Simulation summary

## Y2Sc5N7 [R-3m], -1.5% biaxial strain in the (0001) plane
PET-OMAD-S (machine-learned potential) results
atomic volume: 11.7 Å^3/atom

## Cr3CoAs4 [P2/m]
PBEsol results
average DOS within approximately ±0.2 eV of the Fermi level: 0.760 states/eV per atom
DOS spin polarization near E_F: 0.21 %
maximum local spin moment: 2.210 Bohr magnetons

## GeC, sheet, -0.8% uniaxial strain along a shortest lattice vector
PET-MAD-S 1.6 (machine-learned potential) results
lowest optical phonon frequency at Γ (imaginary shown as negative): 265.6 1/cm

## MgZn2Te3 [Imm2], +3% biaxial strain in the (001) plane
PBEsol results
CBM effective mass: 0.11 m0

## ordered W0.75Mo0.25Se2 [P63/mmc]
optB88-vdW results
remark: doubtful: it includes the strain energy of another functional's geometry
energy relative to the Pmm2 ordering: -0.496 meV/atom

## W2Re2Se7Te [Pm]
PBE+D3(BJ) results
E_form: -0.28 eV/atom

## ordered Cd0.8Hg0.2S [I-4]
MACE-MPA-0 (machine-learned potential) results
incompressibility: 51 GPa

## SrZrO3 [R3m]
LDA results
atomic volume: 13.7 Å^3/atom
observed: SrZrO3 (Pnma): volume 13.79 Å³/atom (diffraction)